{"compound": "alpha-TiCl3", "space_group": "R-3", "system": "on the lattice of VCl3", "method": "DFT (LDA)", "D(E) averaged from about 0.2 eV below to about 0.2 eV above E_F [states/eV per atom]": 0.615, "spin polarization ratio near the Fermi energy [%]": 91.99, "largest on-site spin moment [Bohr magnetons]": 0.871}
{"compound": "TiWAl10", "space_group": "P312", "method": "DFT-r2SCAN", "C13 [GPa]": 61.92, "C33 [GPa]": 247.4, "C44 [GPa]": 89.96, "largest on-site spin moment [Bohr magnetons]": 0.783, "ν_VRH": 0.234, "polycrystalline longitudinal elastic wave velocity v_l [km/s]": 7.067}
{"compound": "Mn5V3", "space_group": "Cmmm", "method": "DFT-PBEsol", "average volume per atom [Å3/atom]": 11.3}
{"compound": "ordered ScSe0.2S0.8", "space_group": "R-3m", "method": "DFT (LDA)", "formation enthalpy [eV per atom]": -2.15}
{"compound": "CrPtPdNi", "space_group": "P2/m", "system": "+0.8% biaxial strain in the (010) plane", "method": "DFT-PBEsol", "longest Pt bond length in the first coordination shell [Å]": 2.696, "(010) out-of-plane strain [%]": -0.615}
{"compound": "Ga3PAs2", "space_group": "C2/c", "method": "BEEF-vdW", "average volume per atom [Å3/atom]": 19.5}
{"compound": "InGa2Al3N6", "space_group": "P3m1", "system": "-0.75% biaxial strain in the (0001) plane", "method": "PBE0@PBE", "theoretical band gap [eV]": 2.98}
{"compound": "C5H10N2O7P2", "space_group": "P-1", "method": "HSE06+D3", "lattice parameter a [Å]": 8.154, "b [Å]": 8.338, "length of lattice vector c [Å]": 8.495, "volumetric mass density [g cm⁻³]": 1.951, "average nearest-neighbour interatomic distance [Å]": 1.156, "minimum distance from C to its nearest neighbors [Å]": 1.075, "lab value": "a = 8.422, b = 8.604, c = 8.182 Å (298 K, powder X-ray diffraction, on the paper's own axes)"}